DFT results

According to r2SCAN+U, Na<sub>2</sub>O<sub>6</sub>TcW in P2<sub>1</sub>/c has an average volume per atom of 11.2 Å³ per atom. At the r2SCAN+U level, Co<sub>4</sub>Li<sub>3</sub>MgO<sub>8</sub> in P-1 shows an average volume per atom of 8.6 Å³ per atom. At the r2SCAN+rVV10 level, AgLuSrTe<sub>3</sub> in Cmcm shows an average volume per atom of 29.8 Å³ per atom. At the r2SCAN level, ZnGaAlTe4 in I-4 shows an average volume per atom of 31.0 Å³ per atom. At the r2SCAN level, BeCa<sub>2</sub>Ni<sub>3</sub> in R-3m shows an average volume per atom of 14.9 Å³ per atom. At the r2SCAN level, Hf<sub>3</sub>LuTi<sub>2</sub> in P-62m shows an average volume per atom of 21.5 Å³ per atom. According to LAK, KMgP in P4/nmm has an average volume per atom of 24.6 Å³ per atom. According to PBE, Rb3AuTe2 in R-3c has an average volume per atom of 47.7 Å³ per atom. In the lab, Gd2OSe2 (Pnma) shows a volume of 22.22 Å³/atom (153 K, diffraction). According to r2SCAN, Gd<sub>2</sub>OSe<sub>2</sub> in Pnma has an average volume per atom of 22.7 Å³ per atom. Experimentally, NaS2Y (R-3m) has a volume of 22.49 Å³/atom (302 K, diffraction). At the r2SCAN level, NaS<sub>2</sub>Y in R-3m shows an average volume per atom of 22.7 Å³ per atom. According to r2SCAN+rVV10, AcCl<sub>6</sub>La in P-6 has an average volume per atom of 27.5 Å³ per atom. According to PBE, B<sub>3</sub>MoNb in Cmcm has an average volume per atom of 9.7 Å³ per atom. According to r2SCAN, Cs2NaFe3As4 in Ibam has an average volume per atom of 26.9 Å³ per atom. Measurements on CdP2 (Pna21) find a volume of 23.07 Å³/atom (diffraction). According to PBE, CdP<sub>2</sub> in I4<sub>1</sub>22 has an average volume per atom of 22.9 Å³ per atom. According to r2SCAN, CsIrS2 in P6_3/mmc has an average volume per atom of 22.5 Å³ per atom. According to r2SCAN, U2Co2Al in P4/mbm has an average volume per atom of 17.2 Å³ per atom. According to r2SCAN+rVV10, Br<sub>4</sub>CuLi in P-1 has an average volume per atom of 24.4 Å³ per atom. According to r2SCAN, Mn2FeCrO6 in R3 has an average volume per atom of 9.8 Å³ per atom. At the HSE06 level, LiBaLaWO6 in I-4 shows an average volume per atom of 12.9 Å³ per atom. According to r2SCAN, Hf<sub>3</sub>Hg in R3m has an average volume per atom of 22.0 Å³ per atom. According to r2SCAN+rVV10, I<sub>4</sub>OU in I4/m has an average volume per atom of 36.7 Å³ per atom. At the r2SCAN level, Cs<sub>3</sub>O<sub>3</sub>PS in P2<sub>1</sub>3 shows an average volume per atom of 25.4 Å³ per atom. At the r2SCAN level, Al<sub>3</sub>CO<sub>4</sub>Sc in R3m shows an average volume per atom of 10.8 Å³ per atom. According to r2SCAN, Ag<sub>2</sub>ClCs<sub>2</sub>Te<sub>2</sub> in I4/mmm has an average volume per atom of 34.0 Å³ per atom. At the PBE level, Cu5Al2B3S10 in C2 shows an average volume per atom of 16.0 Å³ per atom. According to PBE, F<sub>9</sub>O<sub>2</sub>Sn<sub>2</sub> in Immm has an average volume per atom of 15.6 Å³ per atom. Measurements on BiF3 (Fm-3m) find a volume of 12.09 Å³/atom (295 K, diffraction). At the r2SCAN+rVV10 level, BiF<sub>3</sub> in R-3c shows an average volume per atom of 17.8 Å³ per atom. At the r2SCAN level, Cu<sub>3</sub>MnO<sub>4</sub> in Pmma shows an average volume per atom of 10.9 Å³ per atom. At the r2SCAN level, AsGeTe in R3m shows an average volume per atom of 26.0 Å³ per atom. Experiment gives OTi3 (P-31c) a volume of 13.72 Å³/atom (diffraction). At the r2SCAN level, OTi<sub>3</sub> in I4/mmm shows an average volume per atom of 13.5 Å³ per atom. According to r2SCAN+rVV10, NaOH·4H<sub>2</sub>O in Imm2 has an average volume per atom of 8.8 Å³ per atom. In experiments on B2O3 (P3121), the volume is 9.05 Å³/atom (diffraction). At the PBE level, B<sub>2</sub>O<sub>3</sub> in I2<sub>1</sub>3 (spin polarisation off) shows an average volume per atom of 16.5 Å³ per atom.